Simulation summary

r2SCAN meta-GGA predicts that Ag3CuIn2 (Pm) has a mean atomic volume of 17.9 Å3/atom.

PET-OMat-S (machine-learned potential) gives tetragonal Pt2CaBP (No. 107) a mean atomic volume of 15.1 Å3/atom.

PET-MAD-S 1.6 (machine-learned potential) predicts that Sb2B3P4As (R3m) has a mean atomic volume of 18.3 Å3/atom.

GFN1-xTB (tight binding) predicts that cooperite (PtS) (+1% uniaxial strain parallel to [100]) has a mean atomic volume of 18.7 Å3/atom. When unstrained PtS (P42/mmc) is measured, the volume is 18.36 Å³/atom (diffraction).